Calculated properties

At the BLYP level, hawleyite (CdS) shows an a-axis lattice constant of 6.038 Å. Experimentally, it has a = 5.832 Å (X-ray diffraction). According to rev-vdW-DF2, chalcopyrite CuFeS2 has an a-axis lattice constant of 5.227 Å and a cell length c of 10.305 Å. Experimentally, it has a = 5.25 Å (chalcopyrite). According to vdW-DF-cx, alpha-VIr has an a-axis lattice constant of 5.768 Å, a b-axis lattice constant of 6.686 Å and a cell length c of 2.786 Å. In the lab, it shows a = 5.791, b = 6.756, c = 2.796 Å (diffraction, on the paper's own axes). According to HSE06+D3, cubic CuF [#216] has an a-axis lattice constant of 4.810 Å. At the r²SCAN+D4 level, orthorhombic BaMnF4 [#36] shows an a-axis lattice constant of 4.236 Å, a b-axis lattice constant of 15.178 Å and a cell length c of 5.978 Å. Experiment gives BaMnF4 (Cmc21) a = 4.237, b = 15.17, c = 6.021 Å (296 K, diffraction, on the paper's own axes). According to PBE+U, Co3Al2Si3O12 [Ia-3d] has an a-axis lattice constant of 11.585 Å. Experimentally, it has a = 11.46 Å (diffraction). According to revPBE, bertrandite (Be4Si2O7(OH)2) has an a-axis lattice constant of 8.870 Å, a b-axis lattice constant of 15.650 Å and a cell length c of 4.657 Å. Experiment gives it a = 8.713, b = 15.268, c = 4.568 Å (diffraction, on the paper's own axes). At the r²SCANh level, tetragonal Hf2Au [#139] shows an a-axis lattice constant of 3.228 Å and a cell length c of 11.693 Å. Measurements on Hf2Au (I4/mmm) find a = 3.231, c = 11.606 Å (C11b).